PBEsol run on BaBi2 [No. 12] finished: lowest zone-center optical phonon frequency (negative if imaginary) = 27.98 1/cm
PET-OMat-S (machine-learned potential) run on ZrCoGa2 [Cmcm] (remark: without LO-TO splitting) finished: highest Γ-point phonon frequency = 252 1/cm
PBEsol run on Be2Cd3SSe4 [No. 44] finished: density = 5.197 g cm⁻³, mean nearest-neighbour distance = 2.335 angstrom, a = 3.942 angstrom, cell length b = 20.28 angstrom, length of lattice vector c = 5.621 angstrom, mean bond length between the Be site and its 4 nearest neighbours = 2.276 angstrom
PBEsol run on MnFe2Al4 [No. 166], under 5 GPa pressure (remark: doubtful) finished: calculated electronic band gap = 0.00 eV
HSE06 run on Ca2Ir4ZnPb3 [No. 115] finished: N(E) within ~0.2 eV of EF = 0.384 states/eV per atom
r2SCAN run on ordered Zr0.5Ti0.5O2 [No. 47], under uniaxial strain of +1.2% in the [010] direction finished: hole conductivity effective mass (directional harmonic mean) = 2.336 m0, energy relative to the unstrained structure = 1.878 meV/atom, σ (uniaxial, tension positive) = 4.606 GPa
PET-OMat-S (machine-learned potential) run on Ru2CuAl4 [No. 139] finished: formation energy from the elements = -0.19 eV atom⁻¹
r2SCAN run on PdCu4 [No. 84], -1.2% (001) biaxial strain finished: a = 5.768 angstrom, length of lattice vector c = 7.319 angstrom, density = 9.837 g cm⁻³, mean nearest-neighbour distance = 2.530 angstrom, minimum first-shell distance around Pd = 2.551 angstrom, largest Pd–ligand distance in the first coordination shell = 2.693 angstrom [experiment: unstrained PdCu4 (P42/m): a = 5.826, c = 7.328 Å (diffraction)]
SOGGA run on oxygen (O) [No. 136], under 8 GPa pressure finished: R(589 nm) = 4.111 %, n(589 nm) = 1.509, extinction coefficient at 589 nm = 0.006, n(193 nm) = 1.913, extinction coefficient at 193 nm = 0.569 [experiment: O2 (solid) at ambient pressure: refractive index = 1.25 (4 K)]
r2SCAN run on B2 VRu [No. 221] finished: a = 2.990 angstrom, density = 9.441 g cm⁻³, mean nearest-neighbour distance = 2.590 angstrom [experiment: a = 2.99 Å (diffraction)]
r2SCAN+rVV10 run on Sc2CoIn8 [No. 123] finished: formation energy from the elements = -0.32 eV atom⁻¹
HISS run on Zn2HfSiO6 [R3] finished: calculated lowest direct bandgap = 6.560 eV, hole conductivity effective mass (directional harmonic mean) = 3.269 m0, Hill shear modulus = 119.3 GPa, polycrystalline Young's modulus (Hill) = 307.0 GPa, second-order elastic constant C11 = 462.6 GPa, second-order elastic constant C12 = 191.7 GPa
PBEsol run on Cu2GeSe3 [Cc] finished: V/N = 21.3 Å3/atom [experiment: volume = 21.48 Å³/atom (293 K, diffraction)]
optPBE-vdW run on C28H18N2O2 [No. 14], under 4.5 GPa pressure (remark: doubtful: the gap is so narrow that the bands may be crossed or inverted) finished: calculated lowest direct bandgap = 0.118 eV [experiment: C28H18N2O2 (P21/c): optical gap = 1.7 eV (film, UV-vis absorption edge)]
r2SCAN run on PdCuGa2 [No. 123] (remark: doubtful: the k-mesh, or the interpolation on it, may be too coarse) finished: a = 3.144 angstrom, length of lattice vector c = 5.650 angstrom
SG4 run on In3Ga3P2As4 [No. 156], +1.6% (11-20) biaxial strain finished: energy relative to the unstrained structure = 4.330 meV/atom, mean in-plane stress (negative in compression) = 1.901 GPa
r2SCAN run on GeSiC2 [Pmm2] finished: a = 2.567 angstrom, cell length b = 3.397 angstrom, length of lattice vector c = 5.340 angstrom, density = 4.449 g cm⁻³, mean nearest-neighbour distance = 1.779 angstrom
r2SCAN run on Mo4Rh8Co3Ni [No. 8], +1% (010) biaxial strain (remark: doubtful) finished: V/N = 13.5 Å3/atom
HSE06 run on NaBaPbNbO6 [No. 216] finished: calculated electronic band gap = 3.18 eV
AM05 run on RbCrSe2 [No. 166], ↑↓↑↓ spin order finished: maximum local spin moment = 2.828 μB, E − E(FM start) = 78.19 meV per Cr atom
PBEsol run on IrPt2CoAl4 [No. 65] finished: formation energy from the elements = -0.85 eV atom⁻¹
PET-OMat-S (machine-learned potential) run on LiYbAu2P2 [No. 164] (remark: without LO-TO splitting) finished: highest Γ-point phonon frequency = 274 1/cm
r2SCAN run on ZrGeO4 [P4/nbm], -1% biaxial strain in the (001) plane finished: V/N = 10.2 Å3/atom [experiment: unstrained ZrGeO4 (I41/a): volume = 10.41 Å³/atom (diffraction)]
PBEsol run on RbUO3Cl [No. 11], under uniaxial strain of +1% in the [100] direction finished: energy relative to the unstrained structure = 0.277 meV/atom, σ (uniaxial, tension positive) = 0.419 GPa